Calculated properties

When Cu2GaISe2 in I-4m2 is calculated with r2SCAN+rVV10, the B0 is 63 GPa.
When Fe3O6V in P-1 is calculated with PBEsol, the net magnetization is 0.41 μB per atom.
We ran PBE on CuKPtS3 in Cmcm and found that its volume per atom is 21.3 A^3/atom.
We ran DD-r2SCANH on half-Heusler MgNaP and found that its excess of the smallest direct bandgap over the fundamental bandgap at the DD-r2SCANH level is 0.03 eV.
In the lab, Cs2AgIBr2 (Pnma) shows a band gap of 3.53 eV (powder, UV-vis absorption). We ran HSEsol on Cs2AgIBr2 in Pnma and found that its theoretical minimum direct band gap is 3.66 eV, its density is 4.53 g/cc and its formation energy ΔEcp relative to the most competing phases is 26 meV atom⁻¹.
We ran r2SCAN on GdLuAsS in R3m and found that its B0 is 89 GPa.
When CuKMnO3 in C2/c is calculated with r2SCAN, the largest atomic magnetic moment is 3.08 μ_B, the net magnetization is 0.00 T and the energy by which FM order is favored over the best competing order is -40 meV per magnetic atom.
We ran r2SCAN+rVV10 on HfSiTe4 in Cmc21 and found that its net magnetization is 0.00 μB per atom.
We ran PBE on ErPdSn2 in Cmcm and found that its volume per atom is 22.8 A^3/atom.
We ran HSE06 on BeLiN in P21/c and found that its theoretical minimum direct band gap is 3.22 eV.
We ran r2SCAN+rVV10 on CuS6ScTi2 in P-31m and found that its net magnetization is 0.00 μB per atom.
In experiments on GeO4Th (I41/a), the density is 8.05 g/cm³ (scheelite (α), X-ray density). We ran r2SCAN on scheelite GeO4Th and found that its density is 7.99 g/cc, its formation energy ΔEcp relative to the most competing phases is -8 meV atom⁻¹ and its E_coh is 6.55 eV atom⁻¹.
When GdI6La in R-3 is calculated with r2SCAN+rVV10, the heat of formation is -1.58 eV atom⁻¹.
We ran HSE06 on ordered CdSe0.5S0.5 in Pmc21 and found that its net magnetization is 0.00 μB per atom.
We ran r2SCAN+U+rVV10 on Ni2O3Pd in P-3m1 and found that its heat of formation is -0.86 eV atom⁻¹.
When NaLuW2O8 in C2/c is calculated with PBEsol, the heat of formation is -2.55 eV atom⁻¹.
When C2CuK in P42/mmc is calculated with r2SCAN, the theoretical band gap is 2.00 eV.
We ran LDA on Bi3Na3Zn2 in Cmcm and found that its density is 6.64 g/cc and its electronic density of states at the Fermi level N(EF) is 0.142 per eV per atom.
When Th2Os2I in P63/mmc is calculated with r2SCAN+rVV10, the largest atomic magnetic moment is 0.08 μ_B, the net magnetization is 0.02 T and the absolute value of the spin polarization at EF is 0.0 %.
We ran r2SCAN on F6FeHg in P-1 and found that its net magnetization is 0.00 μB per atom.
We ran r2SCAN on AlRuU in P-62m (remark: the crystal is unstable) and found that its −ΔE_rxn with H2O(s) is 3.86 eV per molecule.
We ran r2SCAN on YPd3Ga2 in P6/mmm and found that its net magnetization is 0.00 μB per atom.
When Cs2NiMnCl6 in P-3m1 is calculated with r2SCAN+U+rVV10, the volume per atom is 26.8 A^3/atom.
We ran r2SCAN+rVV10 on BaCuLaS3 in Cmcm and found that its heat of formation is -2.00 eV atom⁻¹.
When NO3Tl in Pnma is calculated with r2SCAN+rVV10, the elastic shear modulus is 7 GPa and the modulus of elasticity is 18 GPa.
We ran r2SCAN on Gd2H4Y in P-3m1 and found that its theoretical band gap is 0.00 eV.
When MnNi3O4 in I4/mmm is calculated with r2SCAN+U, the density is 6.38 g/cc and the formation energy ΔEcp relative to the most competing phases is 25 meV atom⁻¹.
We ran r2SCAN on Ca3GeO5 in P63mc and found that its volume per atom is 14.3 A^3/atom.
We ran r2SCAN on AcGeTc in P4/nmm and found that its heat of formation is -0.45 eV atom⁻¹.
We ran r2SCAN+rVV10 on Ba3Pb4Te7 in R3 and found that its theoretical band gap is 2.08 eV.
When F4RbV in P4/mbm is calculated with r2SCAN+U (remark: the magnetic order is undecided), the net magnetization is 0.33 μB per atom.
When MoO8P2 in P1 is calculated with the learned potential PET-MAD, at its own relaxed structure and not DFT's, the mean atomic volume of the MLFF-optimized structure is 14.09 A^3/atom, the MLIP formation energy (MLIP-relaxed structures) is -2.137 eV atom⁻¹ and the MLIP energy above competing phases (MLIP-relaxed structures) is 35 meV atom⁻¹.